Computed values

- Nb2Mn3Al (P63/mmc), double counting: fixed, kelvin: 600: r2SCAN+DMFT at 600 K with a fixed double counting magnetic ions' share of the states at the poorer edge of the gap by DMFT, taken as 0 if there is no gap or a wide band sets it 0.00 %
- GaKTe2 (Fdd2, #43): HSE theoretical least direct gap 2.31 eV, density 4.08 g/cm³
- GaAl2P3 (Cc), (010) surface: HSE06, as a correction to r2SCAN+rVV10 ionisation energy by HSE06 6.04 eV, electron affinity by HSE06 3.76 eV
- Ru3P2 (P-3m1), compare: mixture: BEEF-vdW formation energy in BEEF-vdW -0.475 eV per atom, spread of the formation energy over BEEF-vdW's ensemble 0.119 eV per atom, spread of the energy above the mixture of its competing phases 37 meV per atom, share of the ensemble in which it lies below the mixture of its competing phases 70 %
- SnS2 (Fd-3m, #227), point defect Al_Sn: the study of a defect (r2SCAN, along one configuration coordinate) width of the defect's emission band at half its height, at 300 K 0.47 eV, defect's Huang-Rhys factor 23.1
- Al11Ti5 (I-4m2, #119): r²SCAN formation energy -0.45 eV/atom
- Ba3MgIr2O9 (P63/mmc): GGA-PBEsol net magnetic moment 0.00 μB/atom
- HgMg2S3 (Fdd2, #43): G0W0 from r2SCAN (with r2SCAN's spin-orbit coupling added) theoretical least direct gap by G0W0 with spin-orbit coupling 3.24 eV, theoretical excess of the least direct gap over the band gap by G0W0 with spin-orbit coupling 0.00 eV
- Hf2CN (R-3m, #166): r²SCAN shear modulus 199 GPa, Young's modulus 477 GPa
- Gd3B2O6F3 (C2/c, #15): HSE theoretical least direct gap 7.42 eV, theoretical band gap with spin-orbit coupling 7.20 eV
- La4O4Se3 (Amm2, #38): evGW0 theoretical band gap 2.87 eV; vs measured: band gap = 1.9 eV (powder, diffuse reflectance)
- Cu2YP2 (P-3m1, #164), (10-12) face: r²SCAN work function 4.68 eV